Compound, Space group, System, Functional, Remark, Result, expt.
Sn5S2Se3, R-3m, -, PBEsol, -, computed band gap 0.0 eV, -
Hf2GeSiO8, "I-4m2, #119", fixed Hf2SnSiO8 cell, PET-OMat-S (machine-learned potential), -, shear modulus (Hill average) 79.11 GPa; Young's modulus (Hill average) 203.3 GPa; elastic constant C11 292.9 GPa; elastic constant C12 53.08 GPa; elastic constant C13 108.3 GPa; elastic constant C33 302.1 GPa, -
TiN, Fm-3m, on the lattice of HfN, PBE, without LO-TO splitting, highest zone-center phonon 283 cm-1, -
Ti5Co11, "P4mm, #99", -, PBEsol, -, lattice constant a 3.625 Å; lattice constant c 14.01 Å; density 8.008 g/cm³; mean distance to the nearest neighbour 2.451 Å, -
PtNiGeSi, "Pm, #6", -, PBEsol, -, formation energy -0.6 eV/atom, -
ZrBeSi, "P6_3/mmc, #194", "ε_biax = -3% in the (11-20) plane, all other strains zero", PBEsol, without LO-TO splitting, highest zone-center phonon 743 cm-1, -
collinsite (Ca2MgH4P2O10), -, (001)-plane biaxial strain: +2%, vdW-DF-C09, -, electron effective mass 0.46 m_e, -
CrCl6, "Im-3m, #229", fixed MoCl6 cell, r2SCAN+rVV10, -, magnetic moment 0.2 μB/atom, -
Pb2GeTe3, P3m1, -, MACE-MPA-0 (machine-learned potential), doubtful; without LO-TO splitting, highest zone-center phonon 154 cm-1, -
Co3NiAl4, "R3, #146", -, PET-OMat-S (machine-learned potential), -, elastic constant C44 74.96 GPa; Poisson's ratio (Hill average) 0.308; longitudinal speed of sound in a polycrystal 6.491 km/s; transverse speed of sound in a polycrystal 3.419 km/s; elastic Debye temperature 495.0 K, -
zinc-blende GaAs, F-43m, "+3% biaxial strain in the (001) plane, other dimensions held", PBE, -, "energy relative to the unstrained cell 16.92 meV/atom; mean in-plane stress, positive in tension 3.547 GPa", -
ordered Ba0.5Sr0.5Ga4, "C2/m, #12", -, PBE, -, formation energy -0.4 eV/atom, -
CdGeSe3, -, two-dimensional crystal, LDA, doubtful, work function 6.3 eV, -
rocksalt scandium(III) nitride, -, -, LDA, -, shear modulus (Hill average) 171.5 GPa; Young's modulus (Hill average) 408.1 GPa; elastic constant C11 442.5 GPa; elastic constant C12 107.9 GPa; elastic constant C44 174.3 GPa; Poisson's ratio (Hill average) 0.190, -
Bi2Pd, I4/mmm, +2.4% biaxial strain in the (001) plane, PBE+D3(BJ), without LO-TO splitting, highest zone-center phonon 102 cm-1, -
InGaNSb, "P3m1, #156", -, PBEsol, -, density 6.652 g/cm³; mean distance to the nearest neighbour 2.337 Å; lattice constant a 3.369 Å; lattice constant c 16.26 Å; mean distance from the N site to its 4 nearest neighbours 2.073 Å, -
Tb2BiO2, "I4/mmm, #139", (100)-plane biaxial strain: +1.5%, PET-OMat-S (machine-learned potential), -, "energy relative to the unstrained cell 3.407 meV/atom; mean in-plane stress, positive in tension 1.729 GPa", -
Ti2CGe MAX phase, "P6_3/mmc, #194", +2% [0001] uniaxial strain, r²SCAN, -, mean transverse strain -0.507 %, -
WMoO5, "I4mm, #107", P = 5 GPa, optB88-vdW, -, density of states within about 0.2 eV of the Fermi level 0.404 states/eV per atom, -
anatase titanium(IV) oxide, -, -, PBEsol, -, computed smallest direct gap 2.442 eV, smallest direct gap = 3.5 eV (anatase)
ScAl3O6, R3, -, rigid-ion Morse (force field), -, bulk modulus 249 GPa, -
NbZr3O8, "I4/mmm, #139", -, r²SCAN, doubtful, density of states within about 0.4 eV of the Fermi level 0.340 states/eV per atom, -
h-BN, P63/mmc, -, LDA, -, volume 9 Å³/atom, volume = 9.04 Å³/atom (diffraction)
AuSe2NbO7, Cmcm, -, B3LYP, -, computed band gap 2.2 eV, -
sodium monoxide, "Pn-3m, #224", fixed Ag2O cell, HSEsol, -, computed smallest direct gap 2.023 eV, -
CsLiZnF4, "P4/mmm, #123", -, PBE, -, hole mass (harmonic mean over directions) 1.808 m_e, -
KNbO3, Pm-3m, -0.75% biaxial strain in the (110) plane, SevenNet-0+D3(BJ) (machine-learned potential), -, volume 13 Å³/atom, unstrained KNbO3 (P4mm): volume = 12.98 Å³/atom (diffraction)
carborundum, "P3m1, #156", -, GFN1-xTB (tight binding), -, volume 12 Å³/atom, "SiC (24-layer polytype, R3m): volume = 10.37 Å³/atom (diffraction)"
HfSTe, -, sheet, PBE, -, work function 4.6 eV, -
GeSb2SeTe3, -, two-dimensional crystal, rSCAN, -, formation energy -0.1 eV/atom, -
AgCuCoSn, "F-43m, #216", -, PET-OMat-S (machine-learned potential), -, elastic constant C11 111.3 GPa; elastic constant C12 112.2 GPa; elastic constant C44 48.40 GPa, -
RhNiCuAl3, "Cmcm, #63", -, SevenNet-0 (machine-learned potential), doubtful: it relaxed to a cell whose proportions differ from the given one's by over 8%; without LO-TO splitting, highest zone-center phonon 364 cm-1, -